Computed values

InHgScC$_{2}$ (P$\bar{4}$m2)
functional: HSE
theoretical energy gap: 0.00 eV

PdK$_{2}$Cl$_{4}$ (P4/mmm), under biaxial strain of -0.75% in the (001) plane
functional: SCAN
average volume per atom: 28.4 Å³ per atom
experimental value: unstrained PdK2Cl4 (P4/mmm): volume 28.77 Å³/atom (diffraction)

TiSeTe (P$\bar{6}$m2), at the lattice parameters of MoSeTe
functional: rev-vdW-DF2
density of states within about 0.2 eV of the Fermi energy: 0.710 states/eV per atom

Ge$_{2}$SSe, 2D sheet, +1.5% equibiaxial in-plane strain
functional: GGA-PBEsol
mean nearest-neighbor separation: 2.439 angstrom
vertical height h between the lowest and highest atoms: 2.480 angstrom
shortest center-to-vertex distance in the Ge coordination polyhedron: 2.367 angstrom
largest Ge–ligand distance in the first coordination shell: 2.652 angstrom

GaIn$_{5}$Te$_{6}$, 2D sheet
functional: GGA-PBEsol
EA: 3.90 eV

MnCoPdNi (Pmm2), -3% biaxial strain in the (001) plane
functional: DFT-LDA
remark: doubtful
average volume per atom: 11.0 Å³ per atom

In2AlP2Sb (I4mm)
functional: PET-OMat-S (machine-learned potential)
bulk modulus: 56 GPa

HgCdSSe (Pmm2)
functional: r²SCAN
theoretical energy gap: 0.35 eV

TaAg$_{2}$SbO$_{6}$ (R$\bar{3}$)
functional: SevenNet-l3i5 (machine-learned potential)
G$_{VRH}$: 74.75 GPa
polycrystalline Young's modulus (Hill): 196.7 GPa
second-order elastic constant C$_{11}$: 281.9 GPa
second-order elastic constant C$_{12}$: 120.8 GPa
second-order elastic constant C$_{13}$: 134.7 GPa
second-order elastic constant C$_{33}$: 255.4 GPa

Sr$_{4}$As$_{2}$O (I4/mmm)
functional: PBE+D3(BJ)
theoretical energy gap: 1.16 eV

GeSb$_{2}$S$_{2}$Te$_{2}$ (Cm)
functional: GGA-PBEsol
theoretical energy gap: 0.00 eV

face-centered cubic Hg
functional: MACE-MPA-0 (machine-learned potential)
ΔE relative to P6/mmm: -4.61 meV atom⁻¹

Ga2PCl (R3m)
functional: GGA-PBE
theoretical E$_{g}$ (direct): 1.819 eV

Nb$_{3}$Ta$_{2}$As$_{5}$ (R$\bar{3}$m)
functional: WC
density of states within about 0.2 eV of the Fermi energy: 0.795 states/eV per atom

Au$_{4}$Th$_{3}$ (R$\bar{3}$)
functional: r²SCAN
density of states within about 0.4 eV of the Fermi energy: 0.884 states/eV per atom

NiClI, 2D sheet
functional: GGA-PBEsol
remark: doubtful
workfunction: 5.90 eV

NiCo$_{2}$RuSi$_{8}$ (R3m)
functional: SevenNet-0 (machine-learned potential)
average volume per atom: 13.5 Å³ per atom

Ta$_{2}$ZrC$_{3}$ (P$\bar{3}$m1), under biaxial strain of +2.4% in the (0001) plane
functional: r²SCAN
average volume per atom: 12.1 Å³ per atom

Mn2FeCo (P4/mmm), +1% uniaxial strain along [001]
functional: GGA-PBEsol
total magnetic moment per atom: 1.74 μ_B/atom

SnIn$_{3}$Cu$_{4}$ (Pmm2), uniaxial [100] strain of +2%
functional: PET-OMat-S (machine-learned potential)
average volume per atom: 18.4 Å³ per atom

Fe2Ni5 (R-3m), +1.5% biaxial strain in the (11-20) plane, other dimensions held
functional: r²SCAN
total magnetic moment per atom: 1.31 μ_B/atom

Sr2ZrTiO6 (I4/m)
functional: GGA-PBE
E$_{f}$: -3.20 eV atom⁻¹

Cd4Ga2O7 (P63/mmc)
functional: SevenNet-l3i5 (machine-learned potential)
E$_{f}$: -1.22 eV atom⁻¹

In2GaAl3N6 (P31m), P31m order with 67% unlike pairs
functional: GGA-PBE
average volume per atom: 12.5 Å³ per atom

TaSbSe$_{5}$ (Cmcm)
functional: MACE-MPA-0 (machine-learned potential)
remark: without LO-TO splitting
highest-frequency Γ mode without LO–TO splitting: 262 cm-1

WTa$_{4}$N$_{5}$ (P$\bar{6}$m2)
functional: WC
remark: doubtful: it includes the strain energy of another functional's geometry
E$_{f}$: -1.13 eV atom⁻¹

PtLi$_{2}$F$_{6}$ (P4$_{2}$/mnm), under biaxial strain of +3% in the (001) plane, other dimensions fixed
functional: GGA-PBEsol
remark: doubtful
hole effective mass (harmonic mean over directions): 7.988 m0

Al$_{3}$AgRu$_{4}$Ti$_{2}$ (P4mm)
functional: LAK
remark: doubtful: it includes the strain energy of another functional's geometry
E$_{f}$: -0.66 eV atom⁻¹

CdGeN$_{2}$ (P2$_{1}$/c)
functional: GGA-PBE
conduction-band effective mass: 0.11 m0

SnGeS$_{2}$ (P4/nmm)
functional: rev-vdW-DF2
E$_{f}$: -0.31 eV atom⁻¹

SiCO$_{4}$ (P2)
functional: GGA-PBEsol
E$_{f}$: -1.87 eV atom⁻¹

InNi$_{6}$As (P4/mmm), under biaxial strain of -1.2% in the (100) plane
functional: GGA-PBEsol
c: 7.112 angstrom
density ρ: 9.664 g/cc
mean nearest-neighbor separation: 2.473 angstrom
shortest center-to-vertex distance in the In coordination polyhedron: 2.559 angstrom
largest In–ligand distance in the first coordination shell: 2.622 angstrom
relative change in the (100) interplanar spacing: 1.480 %